DFT results

When AlBN2 (Cm) (+0.5% biaxial strain in the (100) plane) is calculated with LDA, the mean atomic volume is 8.8 A^3/atom.
When NbW2Mo9 (Immm) (-1.5% biaxial strain in the (010) plane) is calculated with HISS, the mean atomic volume is 15.3 A^3/atom.
We ran GGA-PBEsol on FeN4 (P-1) (-3% biaxial strain in the (001) plane) (remark: without LO-TO splitting) and found that its ω_max(Γ) is 1261 cm-1.
We ran HSE on CeSnO4 (P4/mmm) and found that its min. optical phonon freq. at Γ (imag. as negative) is -257.4 cm-1.
When CsKPdH2 (R3m) is calculated with GGA-PBEsol, the harmonic mean of the directional hole effective masses is 2.825 m_e, the Voigt–Reuss–Hill shear modulus is 4.64 GPa, the modulus of elasticity (Hill average) is 12.51 GPa, the elastic stiffness coefficient c11 is 19.81 GPa and the elastic stiffness coefficient c12 is 12.87 GPa.
We ran HISS on Cu2SnSiO6 (Pmm2) (+2.25% shear strain between [100] and [010]) (remark: not the ground state; without LO-TO splitting) and found that its ω_max(Γ) is 1030 cm-1.
When SnGeSi4 (I-4m2) is calculated with GAM, the ΔEf is 0.12 eV per atom.
We ran MACE-MPA-0 (machine-learned potential) on Ta2VC2Si (I4mm) (remark: without LO-TO splitting) and found that its ω_max(Γ) is 566 cm-1.
When TiTe3 (P2_1/m) is calculated with r²SCAN, the calculated bandgap is 0.00 eV.
When galena (PbS) (Fm-3m) is calculated with PET-OMAD-S (machine-learned potential) (remark: without LO-TO splitting), the ω_max(Γ) is 71 cm-1. Experimentally, it has a highest zone-centre phonon of 65.04 cm⁻¹ (300 K, zone-centre TO phonon).
When InGa3Al2P6 (C222) is calculated with r²SCAN, the mass per unit volume is 3.681 g/cm^3, the average nearest-neighbor distance ⟨dNN⟩ is 2.381 Å, the lattice parameter a is 5.545 Å, the lattice parameter b is 16.59 Å, the cell length c is 5.531 Å and the ⟨dNN⟩ (P site, 4-fold coordination) is 2.398 Å.
When CsAuF6 (R-3m) (+0.5% biaxial strain in the (0001) plane) is calculated with GGA-PBEsol, the mean atomic volume is 18.9 A^3/atom.
We ran PET-MAD-S 1.6 (machine-learned potential) on Au2CuAg2Sn (R3m) and found that its mean atomic volume is 20.7 A^3/atom.
When Li3AgSn2O6 (P2_1) is calculated with GGA-PBEsol, the mean atomic volume is 13.5 A^3/atom.
We ran GGA-PBEsol on CaRhNiSi2 (I-4m2) (+2.4% uniaxial strain along [110], other dimensions held) and found that its min. optical phonon freq. at Γ (imag. as negative) is 170.0 cm-1.
We ran r²SCAN on MnCr2Se4 (P-1) (remark: doubtful) and found that its mean atomic volume is 20.3 A^3/atom.
When Y2Se3 (C2/m) (-1.5% biaxial strain in the (001) plane) is calculated with PET-OMat-S (machine-learned potential) (remark: without LO-TO splitting), the ω_max(Γ) is 220 cm-1.
We ran HSE06+D3(BJ) on HfZrTi2S8 (P3m1) (-3% uniaxial strain along [11-20]) and found that its calculated bandgap is 0.82 eV.
We ran SevenNet-l3i5+D3(BJ) (machine-learned potential) on SrNbNO2 (I4cm) (+1% uniaxial strain along [110]) (remark: without LO-TO splitting) and found that its ω_max(Γ) is 891 cm-1.
We ran PET-OMAD-S (machine-learned potential) on Pb2GeSn (P3m1) and found that its bulk modulus B0 is 36 GPa.
We ran GGA-PBEsol on Co4Sb4TeSe3 (R3) and found that its bulk modulus B0 is 120 GPa.
When Na3TaS2Se2 (Fmm2) is calculated with HSE, the calculated bandgap is 2.73 eV.
When La2Rh4NiPtB2 (I4/mmm) is calculated with HISS, the mean atomic volume is 15.1 A^3/atom.
We ran r²SCAN on B2NP (P-4m2) (+3% biaxial strain in the (110) plane) and found that its E(ε) − E(0) is 25.43 meV/atom and its average in-plane stress (tensile positive) is 15.36 GPa.